First-principles data

1. Co7Al (Fm-3m): r2SCAN magnetization M 1.45 Bohr magnetons per atom
2. BaRuSbO6 (P312): LDA magnetization M 0.29 Bohr magnetons per atom
3. Mn<sub>3</sub>FePt<sub>4</sub> (P4/mmm, no. 123): OFR2 (remark: not the ground state) magnetization M 2.10 Bohr magnetons per atom
4. Fe<sub>3</sub>Al<sub>2</sub>Ge (P-3m1, no. 164): PBEsol magnetization M 0.17 Bohr magnetons per atom
5. MoCoCu2 (P4/mmm): r2SCAN (remark: doubtful: it relaxed to a cell whose proportions differ from the given one's by over 8%) magnetization M 0.83 Bohr magnetons per atom
6. Co<sub>2</sub>PtSiO<sub>4</sub> (Fmm2, no. 42): HSE06 magnetization M 0.75 Bohr magnetons per atom
7. CeBiTe (P4/nmm, no. 129), -4.5% biaxial strain parallel to (100): BEEF-vdW magnetization M 0.26 Bohr magnetons per atom
8. Pt<sub>5</sub>Ni (P4/mmm, no. 123), (110)-layered antiferromagnetic order: r2SCAN (remark: doubtful) magnetization M 0.00 Bohr magnetons per atom
9. L12 FePd<sub>3</sub> (Pm-3m, no. 221): r2SCAN magnetization M 1.11 Bohr magnetons per atom; vs measured: saturation moment per atom 1.1 μB (Cu3Au type, polycrystal, atomically ordered, extrapolated to 0 K, magnetisation)
10. Fe<sub>2</sub>AsI (R3m, no. 160): HSE06 magnetization M 1.50 Bohr magnetons per atom
11. Mn<sub>2</sub>Co<sub>4</sub>SiGe (P4/mmm, no. 123): optB88-vdW magnetization M 1.25 Bohr magnetons per atom
12. Co2PtNi (Amm2), -4.5% biaxial strain in the (100) plane, other dimensions held: r2SCAN magnetization M 1.22 Bohr magnetons per atom
13. UNi<sub>2</sub>P<sub>2</sub> (I4/mmm, no. 139), uniaxially strained by +0.75% along [110]: PBEsol magnetization M 0.34 Bohr magnetons per atom
14. SrCaNi<sub>4</sub>F<sub>12</sub> (C2/m, no. 12): PBEsol magnetization M 0.44 Bohr magnetons per atom
15. Fe<sub>4</sub>O<sub>5</sub> (I4/m, no. 87): r2SCAN magnetization M 2.00 Bohr magnetons per atom
16. TiCo<sub>6</sub>Pt<sub>5</sub> (Cmmm, no. 65): PBEsol magnetization M 0.81 Bohr magnetons per atom
17. RuPtCuAl (F-43m): WC (remark: doubtful: the smearing may have much effect on the result) magnetization M 0.00 Bohr magnetons per atom
18. V2TiReS8 (Pmm2), Pmm2 order with 57% unlike pairs: HSE06+D3(BJ) magnetization M 0.09 Bohr magnetons per atom
19. Co<sub>4</sub>AlB (I422, no. 97), 120° spin spiral: SOGGA magnetization M 0.00 Bohr magnetons per atom
20. LaCoNb<sub>2</sub>O<sub>7</sub>Br (P4/mmm, no. 123), -1.5% biaxial strain parallel to (001): AM05 magnetization M 0.25 Bohr magnetons per atom
21. MoIr<sub>3</sub>Co<sub>2</sub> (P-6m2, no. 187), with the lattice vectors of MoCu<sub>3</sub>Co<sub>2</sub>: LDA magnetization M 0.48 Bohr magnetons per atom
22. C<sub>20</sub>H<sub>14</sub>MnO<sub>10</sub> (P-1, no. 2): CAM-B3LYP magnetization M 0.11 Bohr magnetons per atom
23. CdMnAu<sub>2</sub> (Fm-3m, no. 225): r²SCAN+SOC magnetization M 1.10 Bohr magnetons per atom
24. ScMn<sub>2</sub> (Fd-3m, no. 227), with the lattice vectors of ScOs<sub>2</sub>: LDA magnetization M 0.16 Bohr magnetons per atom
25. MnCo2PtNi4 (P4/mmm): LDA magnetization M 0.96 Bohr magnetons per atom
26. HfMoSn<sub>2</sub>Se<sub>8</sub> (C2/m, no. 12), -1.5% biaxial strain parallel to (010): rev-vdW-DF2 magnetization M 0.04 Bohr magnetons per atom
27. PtCo<sub>5</sub>Al<sub>6</sub> (Cmmm, no. 65): HSE06 magnetization M 0.42 Bohr magnetons per atom
28. NbV2Se4Te2 (P3m1), spins alternating (11-20) planes: rev-vdW-DF2 magnetization M 0.00 Bohr magnetons per atom
29. Y2Rh2Co (Immm), at 15 GPa: AM05 magnetization M 0.18 Bohr magnetons per atom
30. tetrataenite (FeNi), uniaxially strained by +2.4% along [001]: LDA magnetization M 1.52 Bohr magnetons per atom; vs measured: unstrained Fe0.5Ni0.5 (alloy, Fm-3m): saturation moment per atom 1.69 μB (experimental value quoted from Swartzendruber et al.)
31. NiPd<sub>5</sub> (C2/m, no. 12), with the lattice vectors of PtPd<sub>5</sub>: PBEsol magnetization M 0.46 Bohr magnetons per atom
32. TaWCo<sub>3</sub>Cu (R3m, no. 160): LDA magnetization M 0.00 Bohr magnetons per atom